r²SCAN predicts that Cd3Zn5O8 in Pm has an atomic volume of 13 Å3/atom.
PET-OMat-S (machine-learned potential) predicts that CePd2In in P63/mmc has an atomic volume of 21 Å3/atom. Measurements on it find a volume of 21.32 Å³/atom (diffraction).
rVV10 gives NbSnTe3Se in Pm an atomic volume of 30 Å3/atom.
PBEsol gives BeZn3Te2S2 in Cmm2 an atomic volume of 22 Å3/atom.
PBEsol predicts that ordered Ta0.5Nb0.5W2 in P-3m1 has an atomic volume of 16 Å3/atom.
MACE-MPA-0 (machine-learned potential) gives ScMoB2 in Amm2 an atomic volume of 12 Å3/atom.
PET-OMAD-S (machine-learned potential) gives Rh2PdSn in I4/mmm an atomic volume of 15 Å3/atom.
HSE06 predicts that AgZn2AlSe4 in I-42m has an atomic volume of 24 Å3/atom.
MACE-MPA-0 (machine-learned potential) gives FePt4Pd4 in I4/mmm an atomic volume of 15 Å3/atom.
r²SCAN predicts that ordered MgSe0.5Te0.5 in P3m1 has an atomic volume of 30 Å3/atom.
optB86b-vdW predicts that AgLiCdSiSe2S2 in P1 has an atomic volume of 23 Å3/atom.
r²SCAN predicts that TaIr in Pmma has an atomic volume of 16 Å3/atom. Measurements on it find a volume of 15.47 Å³/atom (diffraction).
r2SCAN+D3(BJ)+SOC predicts that Y3Ru2Au in P4/mmm has an atomic volume of 20 Å3/atom.
GFN1-xTB (tight binding) gives InAlGaP3 in Cm an atomic volume of 24 Å3/atom.
r²SCAN predicts that Sr2AuCu in P21/m has an atomic volume of 29 Å3/atom.
MACE-MPA-0 (machine-learned potential) predicts that CsMnBiCl6 in P312 has an atomic volume of 37 Å3/atom.
r²SCAN predicts that kotulskite (palladium monotelluride) in P63/mmc has an atomic volume of 22 Å3/atom. Measurements on it find a volume of 21.17 Å³/atom (diffraction).
rVV10 predicts that Ta2CrSe6 in C2/m has an atomic volume of 23 Å3/atom.
MACE-MPA-0 (machine-learned potential) predicts that SrRh2Ga2 in P4/nmm has an atomic volume of 20 Å3/atom.
PBEsol predicts that Nb5VMo6Si4 in C2 has an atomic volume of 15 Å3/atom.
r2SCAN+D3(BJ) predicts that Sb2TeSe2 in C2/m has an atomic volume of 29 Å3/atom. As measured, Sb2TeSe2 (R3m) has a volume of 28.79 Å³/atom (diffraction).
MACE-MPA-0 (machine-learned potential) gives RuIrS4 in P21/c an atomic volume of 15 Å3/atom.
r²SCAN gives CaPtCuGa2 in I-4m2 an atomic volume of 18 Å3/atom.
PBEsol predicts that Nb3Pd in Cmmm has an atomic volume of 17 Å3/atom.
PBEsol predicts that CoPt4Pd in P4/mmm has an atomic volume of 14 Å3/atom.
HSE06 gives ordered Zr0.5Ti0.5Zn2Al5 in P-1 an atomic volume of 17 Å3/atom.
r²SCAN predicts that Cu4Zn5 in I4/mmm has an atomic volume of 13 Å3/atom.
SevenNet-0 (machine-learned potential) predicts that MgCdS2 in R3m has an atomic volume of 25 Å3/atom.
SevenNet-0 (machine-learned potential) gives CrCoPt2 in I4/mmm (remark: not the ground state) an atomic volume of 14 Å3/atom. As measured, CrCoPt2 (P4/mmm) has a volume of 13.66 Å³/atom (diffraction).
PBEsol predicts that RbCu2I3 in Pnma has an atomic volume of 33 Å3/atom.
r2SCAN+D3(BJ) predicts that PoBiBr in P3m1 has an atomic volume of 36 Å3/atom.
LDA predicts that Ga4Al2As3P3 in C2 has an atomic volume of 21 Å3/atom.